Net moment: theory against experiment

tetragonal Mn3Ga. Calculations give 0.294 μB/atom with LDA, 0.43 μB/atom with PBE and 0.445 μB/atom with optB88-vdW. In the lab it is 0.26 μB (saturation moment per atom, D022) and 0.25 μB (saturation moment per atom, tetragonal D0_22, approximate value).

CeMnSi2 (Cmcm). Calculations give 0 μB/atom with r²SCAN. Experiment gives 0.5 μB (saturation moment per atom, powder, 4.2 K, magnetisation extrapolated to infinite field).

D022 Mn3Ga (I4/mmm). Calculations give 0.353 μB/atom with LDA, 0.401 μB/atom with PBEsol and 0.468 μB/atom with r²SCAN. In the lab it is 0.25 μB (saturation moment per atom, tetragonal D0_22, approximate value), 0.26 μB (saturation moment per atom, D022) and 0.1 μB (saturation moment per atom, D0_22).

UTeS (Pnma). Calculations give 0 μB/atom with r²SCAN. Measurements give 0.54 μB/atom (at 5 K, by magnetisation measurements, on a single crystal).

C14 Laves phase GdOs2. Calculations give 2.27 μB/atom with PBE, 2.295 μB/atom with PBEsol and 2.217 μB/atom with r²SCAN. In the lab it is 2.24 μB (saturation moment per atom) and 2.23 μB (saturation moment per atom, MgZn2 type, 0 K).

hcp Co. Calculations give 1.576 μB/atom with PBEsol, 1.845 μB/atom with HSE06 and 1.75 μB/atom with r²SCAN. Measurements give 1.716 μB (saturation moment per atom).

UGe2 (Cmmm). Calculations give 0.457 μB/atom with LDA, 0.535 μB/atom with PBEsol and 0 μB/atom with r²SCAN. Measurements give 0.467 μB (saturation moment per atom).

CsCr(SO4)2 (P-3). Calculations give 0.25 μB/atom with PBEsol, 0.25 μB/atom with HSE06 and 0.25 μB/atom with r²SCAN. Measurements give 0.25 μB (saturation moment per atom, powder, 1.8 K, magnetisation against field).

B2 SmCd. Calculations give 2.972 μB/atom with PBEsol and 2.958 μB/atom with r²SCAN. Experiment gives 0.025 μB (saturation moment per atom, polycrystal, 77 K, magnetization).

GdPdCd (P-62m). Calculations give 2.405 μB/atom with PBEsol, 0 μB/atom with PBE and 2.538 μB/atom with HSE06. Measurements give 2.433 μB (saturation moment per atom, 4.2 K, magnetization at 5 T) and 2.43 μB/atom (give or take 0.1, in a field of 5 T, at 4.2 K, by magnetisation measurements).

FeB-type MnB (Pnma). Calculations give 0.847 μB/atom with LDA, 1.53 μB/atom with PBE0 and 0.92 μB/atom with PBE. Experiment gives 0.96 μB (saturation moment per atom, extrapolated to 0 K).

half-Heusler MnCoSb. Calculations give 1.019 μB/atom with r²SCAN, 1.001 μB/atom with PBE and 0.946 μB/atom with LDA. Experiment gives 1.4 μB (saturation moment per atom, C1b) and 1.33 μB (saturation moment per atom, C1b).

spinel FeCr2S4 (Fd-3m). Calculations give 0.286 μB/atom with r²SCAN, 0.286 μB/atom with PBE and 0.296 μB/atom with LDA. In the lab it is 0.214 μB (saturation moment per atom, spinel).

filled skutterudite EuFe4Sb12. Calculations give 0 μB/atom with r²SCAN and 0.296 μB/atom with PBE+U. Experiment gives 0.251 μB (saturation moment per atom, filled skutterudite, 2 K, at 6 T, Eu filling possibly incomplete) and 0.3 μB (saturation moment per atom, filled skutterudite).

CeRuPO (P4/nmm). Calculations give 0.18 μB/atom with r²SCAN, 0.137 μB/atom with PBEsol and 0.12 μB/atom with LDA. In the lab it is 0.107 μB/atom (the saturation moment along c, smaller than in the basal plane, at 2 K, by magnetisation measurements, on a single crystal), 0.1075 μB (saturation moment per atom, tetragonal ZrCuSiAs type, single crystal, along c, 2 K, SQUID magnetization) and 0.3 μB (saturation moment per atom, tetragonal ZrCuSiAs type, single crystal, in a saturating field, in the basal plane, magnetization).

CeCo4B (P6/mmm). Calculations give 0.393 μB/atom with PBE and 0.54 μB/atom with r²SCAN. Experiment gives 0.298 μB (saturation moment per atom, CeCo4B type).